Simulation summary

Within DFT-PBEsol, CdAl2SnSb4 in Cm is found to have an atomic volume of 32 A^3/atom.
Within SevenNet-0 (machine-learned potential), Cs2PbGeI6 in Pmc2_1 is found to have an atomic volume of 46 A^3/atom.
Within DFT (LDA), SnGeSeTe in Cm is found to have an atomic volume of 26 A^3/atom.
InAs in Pa-3 was studied in DFT-r2SCAN, where its atomic volume equals 26 A^3/atom. Experimentally, InAs (F-43m) has a volume of 27.79 Å³/atom (diffraction).
thortveitite-type Mn2V2O7 was studied in DFT (LDA), where its atomic volume equals 12 A^3/atom. As measured, it has a volume of 12.85 Å³/atom (diffraction).
Within PET-OMat-S (machine-learned potential), TiPtNiAl3 in Amm2 is found to have an atomic volume of 14 A^3/atom.
Within PET-OMAD-S+D3(BJ) (machine-learned potential), La3YGe2I4 in Pm is found to have an atomic volume of 33 A^3/atom.
Within DFT (LDA), Al2NP in P3m1 is found to have an atomic volume of 15 A^3/atom.
Within DFT-PBEsol, NaLi3Al4O8 in C2 is found to have an atomic volume of 11 A^3/atom.
Within DFT-PBEsol, AlIn4GaN6 in Cm is found to have an atomic volume of 14 A^3/atom.
Within DFT-r2SCAN, LaPd2As2 in Fmmm is found to have an atomic volume of 20 A^3/atom.
Ba4Se3S in Pm-3m was studied in PBEsol+D3, where its atomic volume equals 34 A^3/atom.
Within SevenNet-0 (machine-learned potential), β-Ga2O3 in C2/m is found to have an atomic volume of 11 A^3/atom. Experiment gives it a volume of 10.44 Å³/atom (273 K, diffraction).
Within DFT-PBEsol, HfMoN2 in P-6m2 is found to have an atomic volume of 11 A^3/atom.
Li4NH in I4_1/a was studied in DFT-r2SCAN, where its atomic volume equals 10 A^3/atom. As measured, it has a volume of 9.79 Å³/atom (293 K, diffraction).
Within non-SCC DFTB (tight binding), moganite (SiO2) in C2/c is found to have an atomic volume of 13 A^3/atom. In experiments on it, the volume is 12.67 Å³/atom (298 K, diffraction).
Within DFT-PBE, LaYRu6B4 in P6/mmm is found to have an atomic volume of 13 A^3/atom.
Within PET-OMat-S (machine-learned potential), WSiC2 in P6_3mc is found to have an atomic volume of 12 A^3/atom.
Cd3HgSTe3 in R3m was studied in PET-MAD-S 1.6 (machine-learned potential), where its atomic volume equals 33 A^3/atom.
NbW4 in I4/mmm was studied in DFT-r2SCAN, where its atomic volume equals 16 A^3/atom.
AlGa5P6 in P31m was studied in PET-OMat-S (machine-learned potential), where its atomic volume equals 21 A^3/atom.
Within DFT (LDA), Th2AsP in P4/mmm is found to have an atomic volume of 22 A^3/atom.
Within DFT (LDA), La2GaAlO6 in R-3 is found to have an atomic volume of 11 A^3/atom.
Within PET-OMat-S (machine-learned potential), HfNi4AsP in Cmmm is found to have an atomic volume of 13 A^3/atom.
HfZrN2 in P4/mmm was studied in revTPSS, where its atomic volume equals 12 A^3/atom.
α-GaF3 was studied in SevenNet-0 (machine-learned potential), where its atomic volume equals 13 A^3/atom. Measurements on GaF3 (R-3c) find a volume of 11.77 Å³/atom (293 K, diffraction).
6H-ZnS was studied in DFT-PBEsol, where its atomic volume equals 19 A^3/atom. In the lab, ZnS (10-layer polytype, P63mc) shows a volume of 19.76 Å³/atom (diffraction).
Si3Ge5 in Amm2 was studied in PET-OMat-S (machine-learned potential), where its atomic volume equals 22 A^3/atom.
Fe2Ni in P-3m1 was studied in DFT-PBE, where its atomic volume equals 12 A^3/atom.
Within PET-MAD-S 1.6 (machine-learned potential), TiMoW2Ge8 in Pm is found to have an atomic volume of 16 A^3/atom.
CaCu2Pt3 in Cmmm was studied in PET-OMAD-S (machine-learned potential), where its atomic volume equals 16 A^3/atom.
Within SevenNet-0 (machine-learned potential), LiInTaNbN4 in F222 is found to have an atomic volume of 11 A^3/atom.